When gamma′-V2O5 (space group Pnma) is calculated with r2SCAN+U, the volume is 13.8 Å^3/atom. Experimentally, V2O5 (Pmmn) has a volume of 12.65 Å³/atom (diffraction).
When orthorhombic W2O3(PO4)2 (space group Pnma) is calculated with r2SCAN+U, the volume is 13.1 Å^3/atom.
When Hf2Ni3Si4 (space group Cmce) is calculated with r2SCAN meta-GGA, the volume is 13.3 Å^3/atom.
We ran r2SCAN meta-GGA on monoclinic Bi5CuMo4O20 (space group C2/c) and found that its volume is 15.0 Å^3/atom.
We ran r2SCAN meta-GGA on tetragonal LiMg4Pd2Pt4Tl (space group P4/nmm) and found that its volume is 15.6 Å^3/atom.
When tetragonal BaAu2O4 (space group I4_1/a) is calculated with r2SCAN meta-GGA, the volume is 15.4 Å^3/atom. As measured, it has a volume of 15.14 Å³/atom (diffraction).
When BaGeN2 (space group Cmce) is calculated with DFT (PBEsol), the volume is 16.2 Å^3/atom.
When rhombohedral RbDySe2 (space group R-3m) is calculated with r2SCAN+rVV10, the volume is 30.0 Å^3/atom.
We ran r2SCAN meta-GGA on triclinic Pa2GeO6 (space group P-1) and found that its volume is 14.9 Å^3/atom.
We ran r2SCAN+U on triclinic ZnMn12Al7Si11O44(AsO4) (space group P1) and found that its volume is 10.0 Å^3/atom.
We ran DFT (PBEsol) on rhombohedral CsYSc4Zr2N8 (space group R-3m) and found that its volume is 13.0 Å^3/atom.
When tetragonal Y2Pd4AlSn (space group P4/mmm) is calculated with DFT (PBEsol), the volume is 18.1 Å^3/atom.
When orthorhombic ThCu2As2 (space group Pnma) is calculated with r2SCAN+rVV10, the volume is 18.5 Å^3/atom.
When tetragonal Mg5In4Ga4Se17 (space group I-4) is calculated with r2SCAN+rVV10, the volume is 26.6 Å^3/atom.
We ran r2SCAN meta-GGA on monoclinic Pd9Ge2Te6 (space group Cm) and found that its volume is 21.7 Å^3/atom.
When Tl2LaP2S7 (space group C2/m) is calculated with r2SCAN+rVV10, the volume is 25.1 Å^3/atom.
We ran r2SCAN+rVV10 on rhombohedral Ni4Ga3Sb (space group R3) and found that its volume is 13.2 Å^3/atom.
When Co2GeAs (space group Pmn21) is calculated with r2SCAN meta-GGA, the volume is 12.9 Å^3/atom.
When Be2SnSiP4 (space group I-4) is calculated with r2SCAN meta-GGA, the volume is 18.2 Å^3/atom.
We ran r2SCAN meta-GGA on cubic Sr8Al12SbO24I (space group P-43m) and found that its volume is 18.3 Å^3/atom.
We ran r2SCAN meta-GGA on tetragonal GaTi17O36 (space group I-4m2) and found that its volume is 11.4 Å^3/atom.
When orthorhombic La3AlTe6 (space group Cmc2_1) is calculated with r2SCAN meta-GGA, the volume is 36.5 Å^3/atom.
We ran r2SCAN meta-GGA on tetragonal Mn2Ir3Ge2 (space group I4/mmm) and found that its volume is 15.0 Å^3/atom.
When monoclinic Ba2Sr4Y3W6N18 (space group C2/m) is calculated with r2SCAN meta-GGA, the volume is 14.4 Å^3/atom.
When monoclinic Ti5C4O2 (space group C2/m) is calculated with r2SCAN meta-GGA, the volume is 10.7 Å^3/atom.
We ran r2SCAN+rVV10 on orthorhombic K2Sn2O3 (space group Pmna) and found that its volume is 20.5 Å^3/atom. Experiment gives K2Sn2O3 (R-3m) a volume of 21.28 Å³/atom (diffraction).
We ran r2SCAN+U on orthorhombic Ni7OsO8 (space group Fmm2) and found that its volume is 9.4 Å^3/atom.
We ran r2SCAN+U on cubic NiCr2O7 (space group Pa-3) and found that its volume is 15.4 Å^3/atom.
We ran r2SCAN meta-GGA on hexagonal Cu2SiO3 (space group P6_3/m) and found that its volume is 13.0 Å^3/atom.
When monoclinic Ba(O2)2 (space group C2/m) (non-spin-polarized) is calculated with r2SCAN+rVV10, the volume is 13.7 Å^3/atom.
We ran HSE06 hybrid DFT on Al3RuO6 (space group C2) and found that its volume is 8.9 Å^3/atom.
We ran r2SCAN+D4 on hexagonal HfPo2 (space group P6_3mc) and found that its volume is 34.2 Å^3/atom.